Calculated properties

| Formula | Space group | System | Functional | Remark | Result | measured |
|---|---|---|---|---|---|---|
| TaVMoRu | P4mm | - | HSEsol | without LO-TO splitting | highest zone-center phonon frequency 341 cm⁻¹ | - |
| CaLuSe2 | R-3m | - | PBEsol | - | resistivity at 300 K 22.4 μΩ cm | - |
| CuAlO2 | R-3m | - | GAM | - | volume 9.8 Å³ per atom | volume = 10.04 Å³/atom (diffraction) |
| Rh7Ga | Fm-3m, No. 225 | +1.6% uniaxial strain along [001] | PET-MAD-S 1.6 (machine-learned potential) | - | volume 13.8 Å³ per atom | - |
| CaSiO3 | Imma, No. 74 | - | PBEsol | - | lowest optical phonon at the zone centre (negative if imaginary) 31.18 cm⁻¹ | - |
| B5N2P2As | I-4m2 | - | GFN1-xTB (tight binding) | - | bulk modulus 210 GPa | - |
| Sr2PdPtAg2Ge4 | C222, No. 21 | - | vdW-DF3-opt1 | - | formation energy -0.55 eV per atom | - |
| VMo3 | Fm-3m | - | PET-OMAD-S (machine-learned potential) | - | longitudinal speed of sound in a polycrystal 6.054 km/s; transverse speed of sound in a polycrystal 2.938 km/s; elastic Debye temperature 401.2 K | - |
| BeZn4S3Te2 | R3m, No. 160 | -1% biaxial strain in the (10-10) plane | HSE06 | - | lattice constant c 48.47 Å; density 4.686 g/cm³; mean distance to the nearest neighbour 2.378 Å; shortest distance from Zn to its first shell of neighbours 2.312 Å; longest distance from Zn to its first shell of neighbours 2.592 Å; strain normal to the (10-10) plane 0.923 % | - |
| Rb2TeCl2Br4 | I4/m, No. 87 | - | r2SCAN | - | lowest optical phonon at the zone centre (negative if imaginary) -26.99 cm⁻¹ | - |
| ZnCd3Se4 | Amm2, No. 38 | - | SevenNet-0 (machine-learned potential) | - | volume 29.6 Å³ per atom | - |
| NaCaAt3 | P6_3/mmc, No. 194 | at 1 GPa | r2SCAN | - | change in volume -7.404 % | - |
| MgAl2S4 | P-42m | - | r²SCAN+D3(BJ) | - | highest zone-centre vibration of the computed cell 496.2 cm⁻¹ | - |
| HfTaB2 | Amm2, No. 38 | - | rev-vdW-DF2 | - | calculated band gap 0.00 eV | - |
| MgCaNi2P2 | P-3m1, No. 164 | - | HSE06 | - | density of states within about 0.2 eV of the Fermi level 0.296 states/eV per atom | - |
| SrCu2Al | R-3m, No. 166 | - | PBEsol | - | formation energy -0.22 eV per atom | - |
| CaMgPO4F | C2/c | +2.25% shear strain between [100] and [010] | revM11 | - | calculated band gap 13.55 eV | - |
| MnFeSe2 | P-4m2, No. 115 | - | HSE06 | doubtful: it includes the strain energy of another functional's geometry | formation energy -0.21 eV per atom | - |
| Cu2ZnSiS2Te2 | C2, No. 5 | -0.75% biaxial strain in the (001) plane | PBEsol | - | calculated smallest direct gap 0.735 eV | - |
| Ga4SnGe3Se4 | Cm, No. 8 | - | rVV10 | - | mean distance from Ge to its 4 nearest neighbours 2.493 Å; mean distance from Sn to its 4 nearest neighbours 2.599 Å | - |
| Na2MoBr6 | R-3 | -1.5% uniaxial strain along [11-20] | r²SCAN+rVV10 | - | density of states within about 0.2 eV of the Fermi level 0.352 states/eV per atom; spin polarisation near the Fermi level 100 %; largest spin moment on one atom 1.675 μB; energy relative to the unstrained cell 0.531 meV/atom; uniaxial stress, positive in tension -0.355 GPa | - |
| Zr2HgN | Cmcm | - | PBEsol | - | density of states within about 0.2 eV of the Fermi level 0.519 states/eV per atom; shear modulus (Hill average) 69.77 GPa; Young's modulus (Hill average) 182.0 GPa; Poisson's ratio (Hill average) 0.304; longitudinal speed of sound in a polycrystal 4.962 km/s; transverse speed of sound in a polycrystal 2.633 km/s | - |
| Sr3OS2 | P-3m1, No. 164 | - | SevenNet-l3i5 (machine-learned potential) | - | formation energy -2.25 eV per atom | - |
| AgMn2AlO4 | I-42m, No. 121 | - | PBEsol | not the ground state | bulk modulus 127 GPa | - |